According to PBE+D3, orthorhombic SiGeN2F2 (Cmmm) (P = 3 GPa) has a calculated direct band gap of 1.451 eV.

At the GFN1-xTB (tight binding) level, monoclinic ZrTi3O8 (P2) shows a calculated direct band gap of 1.888 eV.

According to r2SCAN+rVV10, In4TeSeS2 (P3m1) has a calculated direct band gap of 0.516 eV.

According to MS2, LiAgTa2O6 (R3) has a calculated direct band gap of 2.264 eV.

According to PBE0@PBE, monoclinic LuNbO4 (P2_1) has a calculated direct band gap of 5.779 eV.

According to GGA-PBE, AlB3P4 (P-43m) has a calculated direct band gap of 0.910 eV.

According to rev-vdW-DF2, tetragonal Sr2ZrSnO6 (P4/mmm) (P = 4 GPa) has a calculated direct band gap of 4.280 eV.

At the GFN1-xTB (tight binding) level, rhombohedral B2NP (R3m) ((0001) plane strained biaxially by +2%, remaining dimensions unchanged) shows a calculated direct band gap of 0.949 eV.

At the HSEsol level, 2H-CuGaO2 (P63/mmc) shows a calculated direct band gap of 3.792 eV. When CuGaO2 (Pna21) is measured, the band gap is 1.47 eV (powder, diffuse reflectance absorption edge).

At the GGA-PBE level, tetragonal SrB12Si (P4/mmm) shows a calculated direct band gap of 0.161 eV.

According to GW (G₀W₀@PBE), WMoSe4 (P-6m2) (-1.2% biaxial strain in the (0001) plane) (remark: doubtful) has a calculated direct band gap of 1.996 eV. Experiment gives unstrained WMoSe4 (alloy, P63/mmc) a smallest direct gap of 1.56 eV (optical absorption at room temperature).

At the GW (G₀W₀@PBE) level, Na3LiS4 (P-3m1) (+2.4% biaxial strain in the (0001) plane) shows a calculated direct band gap of 3.055 eV.